First-principles data

Task: estimate the HSE06 result for CsRbH$_{2}$I$_{4}$ [I422, No. 97].
Answer: incompressibility 8 GPa

Task: estimate the PBEsol result for KNaLiAlH$_{6}$ [F$\bar{4}$3m, No. 216].
Answer: incompressibility 34 GPa

Task: estimate the SevenNet-0 (machine-learned potential) result for Ga$_{2}$Al$_{2}$Sb$_{3}$P$_{7}$ [Imm2, No. 44].
Answer: incompressibility 60 GPa

Q: What does PBE0+SOC give for Ca2SiO4 [Fddd]?
A: The incompressibility is 105 GPa.
Experiment gives Ca2SiO4 (P21/c) a bulk modulus of 103 GPa (powder).

Q: What does SG4 give for Na2Li2CaP2 [R-3m]?
A: The incompressibility is 38 GPa.

Q: What does PBEsol give for intermetallic LaMgGa$_{2}$Al [I$\bar{4}$m2, No. 119]?
A: The incompressibility is 69 GPa.

Task: estimate the PBEsol result for intermetallic Nb$_{5}$Ru [P4/mmm, No. 123].
Answer: incompressibility 208 GPa

Q: What does PBEsol give for ScIn2AlN4 [Cmmm]?
A: The incompressibility is 203 GPa.